First-principles data

formula & symmetry & expt. & theory & volume [Å³ per atom] \\
\hline
NiHf2 & Fm-3m & NiHf2 (I4/mcm): volume 17.95 Å³/atom (diffraction) & DFT (PBEsol) & 19.1 \\